First-principles data

Q: What does r²SCAN-L give for Pb substituting for Sn in Ag2ZnSnS2Te2 (Fmm2) (1 in 4)?
A: The computed gap between filled and empty levels is 0.000 eV.

Q: What does r2SCAN give for Ba2RhIr3Sn4 (P-4m2, no. 115)?
A: The lattice constant a is 4.630 Å and the lattice constant c is 10.88 Å.

Task: estimate the r2SCAN result for a Te-for-Br substitution in RbMgSbBr6 (P312, no. 149) (5.56% Te doping).
Answer: net spin moment of the cell 1 μB and largest spin moment on one atom 0.573 μB

Task: estimate the r2SCAN result for WRhPtNi (1 0 0) (I-4m2, no. 119) (5.7 Å slab).
Answer: work function 5.0 eV

Q: What does HSE06 give for ordered CdSe0.6Te0.4 (I-4m2, no. 119)?
A: The computed smallest direct gap is 1.301 eV.
Experimentally, CdSe0.6Te0.4 (hexagonal, P63mc) has a band gap of 1.55 eV (film, optical absorption).

Q: What does HSE06 give for ThCr2Si2-type TbFe2Ge2?
A: The computed band gap is 0.0 eV.

Q: What does PBEsol give for the (010) surface of TiSi (Cmmm) (8.3 Å film)?
A: The density of states within about 0.2 eV of the Fermi level is 0.858 states/eV per atom.

Task: estimate the optB88-vdW result for LaIrZn (0 1 0) (Pnma, no. 62) (8.3 Å slab).
Answer: work function 3.3 eV